formula, symmetry, theory, V/N [Å3/atom], observed
LaCo2Ge, R-3m, PET-OMat-S (machine-learned potential), 18.3, -
Ge3Si5, Amm2, PBEsol, 20.9, -
Sc2AlN3, C2/m, LDA, 10.1, -
Ti2Ag, I4/mmm, PET-MAD-S 1.6 (machine-learned potential), 17.1, -
GaBNP, R3m, PBE, 12.0, -
Sb2S2Te, Cm, PBE+D3(BJ), 25.9, -
Al4AsSb3, Amm2, LDA, 26.8, -
In2Al8P5SbAs4, Cm, MACE-MPA-0 (machine-learned potential), 23.5, -
ZrTiN, Cmmm, PBE, 14.3, -
AgC, P63/mmc, PBEsol, 14.3, -
gallium sesquioxide, R-3, MACE-MPA-0 (machine-learned potential), 10.5, "Ga2O3 (C2/m): volume 10.44 Å³/atom (273 K, diffraction)"
cristobalite-type boron orthophosphate, I-4, MACE-MPA-0 (machine-learned potential), 11.1, volume 10.38 Å³/atom (diffraction)